Crystal & Space group & System & Theory & Average volume per atom [Å^3/atom] & observed \\
\hline
SnBr4 & P-43m & - & PET-OMAD-S+D3(BJ) (machine-learned potential) & 32.1 & SnBr4 (P21/c): volume 38.96 Å³/atom (diffraction) \\
Pd3CuSn2 & P4/mmm & - & DFT-r2SCAN & 16.5 & - \\
HfSn2S6 & R-3 & - & HSE06+D3(BJ) & 21.9 & - \\
N & C2/c & at 2 GPa & PBEsol+D3(BJ) & 15.5 & - \\
rhombohedral ordered Sn$_{0.25}$Si$_{0.25}$Ge$_{0.5}$ & R3m, No. 160 & pressure: 1 GPa & DFT-PBEsol & 24.4 & - \\
monoclinic Ag$_{2}$HgGeSe$_{3}$Te & Cm, No. 8 & pressure: 2 GPa & DFT-PBEsol & 25.6 & - \\
rhombohedral ZrNb$_{3}$C$_{3}$ & R3m, No. 160 & - & DFT-HSE06 & 12.8 & - \\
rhombohedral Sr$_{2}$AuO$_{2}$Br & R$\bar{3}$m, No. 166 & - & PET-OMAD-S (machine-learned potential) & 22.6 & - \\
Rb2Ag2SeTe & P-6m2 & -2% biaxial strain in the (10-10) plane & vdW-DF3-opt2 & 30.7 & - \\
Cr3Si & Pm-3n & -3% biaxial strain in the (111) plane & DFT-r2SCAN & 10.8 & unstrained Cr3Si (Pm-3n): volume 11.81 Å³/atom (diffraction) \\
monoclinic TaPt$_{2}$Se$_{4}$STe & Cm, No. 8 & - & r2SCAN+D3(BJ) & 22.1 & - \\
SrCuFeB2 & I-4m2 & - & DFT-r2SCAN & 14.2 & - \\